{"compound": "ordered Cd0.2Zn0.8Se", "space_group": "I-4m2, #119", "system": "-1% biaxial strain in the (100) plane", "lab value": "Cd0.2Zn0.8Se (alloy, zincblende, F-43m): band gap = 2.37 eV (film, 300 K, spectroscopic ellipsometry)", "method": "PBE+D3", "computed smallest direct gap [eV]": 1.038}
{"compound": "CdSe", "space_group": "P3221", "lab value": "CdSe (α, P63mc): formation enthalpy = -143.1 kJ/mol (298.15 K, selected value from second and third law evaluations, vapour pressure and EMF)", "method": "r2SCAN", "formation energy per atom [eV per atom]": -0.67}
{"compound": "FeCo", "space_group": "R-3m, #166", "lab value": "FeCo (Pm-3m): volume = 11.66 Å³/atom (diffraction)", "method": "PBEsol", "atomic volume [Å^3/atom]": 10.9}
{"compound": "TaRuIrCo", "space_group": "Pmmm", "method": "revPBE", "computed band gap [eV]": 0.00}
{"compound": "ordered AlSe0.5S0.5", "space_group": "P-6m2, #187", "method": "PBE+D3(BJ)", "ρ [g cm⁻³]": 2.991, "average distance from each atom to its closest neighbor [Å]": 2.382, "lattice parameter a [Å]": 3.637, "c lattice constant [Å]": 15.99, "mean distance between the aluminum site and the 4 closest atoms [Å]": 2.428}
{"compound": "AlGaLu2O6", "space_group": "P-6m2, #187", "method": "MACE-MPA-0+D3(BJ) (machine-learned potential)", "elastic constant C44 [GPa]": 129.6, "Poisson's ratio (Hill)": 0.296, "polycrystalline longitudinal elastic wave velocity vl [km s⁻¹]": 5.985, "transverse elastic wave velocity in the polycrystal [km s⁻¹]": 3.221, "ΘD (elastic) [K]": 473.7}
{"compound": "Ta3Nb2N5", "space_group": "Amm2", "system": "+0.5% biaxial strain in the (001) plane", "method": "PBEsol", "atomic volume [Å^3/atom]": 10.7}
{"compound": "ordered W0.75Mo0.25", "space_group": "R-3m, #166", "method": "rSCAN", "computed band gap [eV]": 0.00}
{"compound": "CrSiTe3", "system": "sheet, +3% biaxial strain in its plane", "method": "HSE06", "maximum site-projected spin moment [μB]": 3.476}
{"compound": "Y2Te2S", "space_group": "R-3m", "method": "HSEsol", "computed smallest direct gap [eV]": 1.313}
{"compound": "AgCu3O2", "space_group": "R-3m", "system": "at 16 GPa", "method": "B3LYP", "computed band gap [eV]": 2.21}
{"compound": "SnY2SiO7", "space_group": "Cm, #8", "method": "MACE-MPA-0 (machine-learned potential)", "bulk modulus [GPa]": 98}
{"compound": "TiPbBr6", "space_group": "P312, #149", "method": "rev-vdW-DF2", "atomic volume [Å^3/atom]": 32.8}
{"compound": "ordered Al0.5In1.5O3", "space_group": "R3, #146", "method": "RPBE", "effective mass of electrons [m₀]": 0.23}
{"compound": "PbCsBrCl2 perovskite", "space_group": "P4/mmm, #123", "system": "-3% biaxial strain in the (100) plane, other dimensions held", "method": "LDA", "effective mass of electrons [m₀]": 0.14}
{"compound": "FeLiPO4", "space_group": "Pnma, #62", "system": "+0.5% uniaxial strain along [100]", "lab value": "unstrained FeLiPO4 (Pnma): volume = 10.40 Å³/atom (293 K, diffraction)", "method": "PBEsol", "remark": "not the ground state", "atomic volume [Å^3/atom]": 10.2}
{"compound": "Bi2MnSe2Te2", "space_group": "R3m, #160", "system": "+2% biaxial strain in the (0001) plane, other dimensions held", "method": "LDA", "total magnetic moment per atom [μ_B/atom]": 0.71}
{"compound": "Co2PtAl", "space_group": "Pmmm", "method": "WC", "total magnetic moment per atom [μ_B/atom]": 0.59}
{"compound": "VK2SbO6", "space_group": "Fm-3m, #225", "system": "at 9 GPa", "method": "MACE-MPA-0 (machine-learned potential)", "atomic volume [Å^3/atom]": 11.6}
{"compound": "Ga4As3Sb", "space_group": "R3m", "system": "-2.4% biaxial strain in the (0001) plane", "method": "r2SCAN", "lattice parameter a [Å]": 3.994, "c lattice constant [Å]": 40.55, "ρ [g cm⁻³]": 5.561, "average distance from each atom to its closest neighbor [Å]": 2.457, "min. As–1NN distance [Å]": 2.438, "distance from arsenic to the furthest atom in its first coordination sphere [Å]": 2.456}
{"compound": "Sn2Cu5Ag", "space_group": "Pm, #6", "method": "MACE-MPA-0 (machine-learned potential)", "atomic volume [Å^3/atom]": 15.3}
{"compound": "wurtzite AlSb", "space_group": "P63mc", "system": "-0.5% biaxial strain in the (11-20) plane", "lab value": "unstrained AlSb (phase not stated): band gap = 1.65 eV (77 K, indirect)", "method": "HSE06", "computed band gap [eV]": 1.45}
{"compound": "VWTaP3", "space_group": "Cm, #8", "method": "vdW-DF-cx", "formation energy per atom [eV per atom]": -0.76}
{"compound": "TaWN2", "space_group": "Imm2", "system": "+1% biaxial strain in the (001) plane", "method": "PET-MAD-S 1.6 (machine-learned potential)", "atomic volume [Å^3/atom]": 10.6}
{"compound": "AlGa3P2As2", "space_group": "Cm, #8", "method": "r2SCAN", "computed smallest direct gap [eV]": 1.566}
{"compound": "hexagonal BN", "lab value": "density = 2.25 g/cm³ (graphite-like, crystal specific gravity), a = 2.51, c = 6.69 Å (hexagonal, graphite-like (B12))", "method": "rev-vdW-DF2", "ρ [g cm⁻³]": 2.307, "average distance from each atom to its closest neighbor [Å]": 1.449, "lattice parameter a [Å]": 2.510, "c lattice constant [Å]": 6.547, "shortest distance between boron and a neighbouring atom [Å]": 1.449}
{"compound": "MoSTe", "system": "freestanding sheet", "method": "revPBE", "computed band gap [eV]": 1.01}
{"compound": "LiCs5Se3", "space_group": "P-62m, #189", "system": "at 2 GPa", "method": "GLLB-SC", "computed band gap [eV]": 4.10}
{"compound": "ZrHfBa2O6", "space_group": "P4/mmm, #123", "method": "PBE", "computed smallest direct gap [eV]": 3.496}
{"compound": "SrFePbBi", "space_group": "I4/mmm", "method": "PBEsol", "total magnetic moment per atom [μ_B/atom]": 0.00}
{"compound": "Ga6P5As", "space_group": "Cm, #8", "method": "PET-OMAD-S (machine-learned potential)", "remark": "without LO-TO splitting", "highest optical phonon frequency at Γ [cm^-1]": 367}
{"compound": "PbSi5C5Sn", "space_group": "Pm, #6", "method": "PBEsol", "D(E) averaged from about 0.4 eV below to about 0.4 eV above EF [states/eV per atom]": 0.182}